DFT results

Q: What does r2SCAN give for orthorhombic CaPtAs$_2$ (Cmcm)?
A: The mean density of states in a window of roughly ±0.2 eV centred on E$_F$ is 0.295 states/eV per atom.

Task: estimate the PBEsol result for tetragonal ZrPtO$_4$ (I4$_1$md).
Answer: elastic stiffness coefficient c$_{13}$ 204.2 GPa, elastic stiffness coefficient c$_{33}$ 366.1 GPa, elastic stiffness coefficient c$_{44}$ 81.58 GPa, Poisson's ratio from the Hill-averaged bulk and shear moduli 0.354, longitudinal acoustic velocity (polycrystalline average) 6.332 km s⁻¹ and isotropic aggregate V$_S$ 3.014 km s⁻¹

Task: estimate the PBEsol result for Nb$_2$AlC MAX phase (P6$_3$/mmc).
Answer: heat of formation -0.60 eV/atom

Task: estimate the PET-OMat-S (machine-learned potential) result for A15 Ti$_3$Sb ((001) plane strained biaxially by -1.6%).
Answer: strain-induced change in total energy 5.141 meV per atom and half-trace of the in-plane stress tensor (compression negative) -3.029 GPa

Task: estimate the PET-OMat-S (machine-learned potential) result for Ba2Mg4PbSn3 (P-4m2).
Answer: atomic volume 30.2 Å3/atom

Task: estimate the PBEsol+SOC result for cubic trimanganese silicide (Mn$_3$Si) (Pm-3n).
Answer: net spin moment 0.42 Bohr magnetons per atom

Q: What does r2SCAN give for orthorhombic AgCd$_2$GaS$_4$ (Pmn2$_1$) (uniaxially strained by -3.6% along [001], zero transverse strain)?
A: The effective mass of electrons is 0.17 m_e.

Q: What does PBEsol give for tetragonal tungsten hemiboride (W$_2$B) (I4/mcm) (6 GPa)?
A: The mean density of states in a window of roughly ±0.2 eV centred on E$_F$ is 0.569 states/eV per atom.

Q: What does r2SCAN give for trigonal CoAg$_3$Au$_3$In$_5$ (P3m1) (remark: doubtful: the run may have ended in a false, metastable or unconverged electronic or spin state)?
A: The atomic volume is 21.7 Å3/atom.

Q: What does PET-OMat-S (machine-learned potential) give for tetragonal Ti$_2$Co (I4/mmm) (uniaxial strain ε = +1.2% along [110])?
A: The strain-induced change in total energy is 0.931 meV per atom and the applied uniaxial stress (σ > 0 for tension) is 1.760 GPa.

Q: What does HSE06 give for monoclinic ordered Ti$_5$Ta$_{0.5}$Nb$_{0.5}$ (C2/m) ((001) plane strained biaxially by +2.4%)?
A: The theoretical energy band gap is 0.00 eV.

Q: What does r2SCAN give for orthorhombic CdSr$_2$RhO$_5$ (Immm) ((001) plane strained biaxially by -0.75%)?
A: The lattice constant a is 3.683 Å, the lattice constant b is 5.879 Å, the length of lattice vector c is 11.68 Å, the density is 6.180 g cm⁻³, the average nearest-neighbor distance ⟨d$_{NN}$⟩ is 2.158 Å and the shortest Cd–neighbor distance in the first coordination shell is 2.754 Å.

Experimentally, unstrained Ta2O5 (Pmmm) has a volume of 12.73 Å³/atom (diffraction).
Task: estimate the CHGNet 0.3.0 (machine-learned potential) result for B-ditantalum pentoxide ((100) plane strained biaxially by +2%).
Answer: atomic volume 12.8 Å3/atom

Task: estimate the r²SCAN+SOC result for tetragonal CaLiGa$_3$ (I-4m2).
Answer: heat of formation -0.48 eV/atom

Q: What does MVS give for cubic Mn$_2$CuGa (F-43m)?
A: The mean density of states in a window of roughly ±0.2 eV centred on E$_F$ is 0.431 states/eV per atom, the avg. Fermi velocity v$_F$ is 3.665 10⁵ m/s, the spin polarization around the Fermi energy is -22.85 % and the largest on-site spin moment is 3.523 μ_B.

Task: estimate the r2SCAN result for orthorhombic Ta$_2$Pd$_3$Pt$_3$ (Pmmm).
Answer: theoretical energy band gap 0.00 eV

Task: estimate the HSE06 result for tetragonal GaAl$_4$N$_2$As$_3$ (I-4m2).
Answer: elastic stiffness coefficient c$_{33}$ 146.1 GPa, elastic stiffness coefficient c$_{44}$ 67.32 GPa, Poisson's ratio from the Hill-averaged bulk and shear moduli 0.271, Vickers hardness (empirical model) 8.841 GPa, longitudinal acoustic velocity (polycrystalline average) 6.681 km s⁻¹ and isotropic aggregate V$_S$ 3.743 km s⁻¹

Task: estimate the r²SCAN+rVV10 result for triclinic C$_6$H$_8$O$_4$ (P1) (4 GPa) (remark: doubtful).
Answer: hole effective mass m$_h$* harmonically averaged over directions 4.276 m_e

Q: What does SCAN+rVV10 give for rhombohedral magnesium carbodiimide (MgCN$_2$) (R-3m) ((11-20) plane strained biaxially by -0.5%)?
A: The theoretical smallest valence-to-conduction band gap at the same k-point is 4.948 eV.

Q: What does PBEsol give for tetragonal MgTaCo$_6$ (P4/mmm)?
A: The atomic volume is 11.7 Å3/atom.

Task: estimate the PBEsol result for orthorhombic Mn$_2$FePd$_6$ (Fmmm) (+1.5% [100]/[010] shear strain) (remark: not the ground state).
Answer: average nearest-neighbor distance ⟨d$_{NN}$⟩ 2.608 Å, shortest Mn–neighbor distance in the first coordination shell 2.609 Å and d$_{max}$ from Mn to its first coordination shell 2.805 Å

Q: What does PET-OMat-S (machine-learned potential) give for rhombohedral Mg$_7$S$_5$Se$_2$ (R-3m)?
A: The atomic volume is 18.7 Å3/atom.

Q: What does PBEsol give for orthorhombic Ga$_4$Al$_3$P$_3$As$_4$ (Imm2)?
A: The atomic volume is 21.7 Å3/atom.

Task: estimate the PBEsol result for rhombohedral Zn$_6$S$_3$Se$_2$Te (R3m).
Answer: theoretical smallest valence-to-conduction band gap at the same k-point 0.237 eV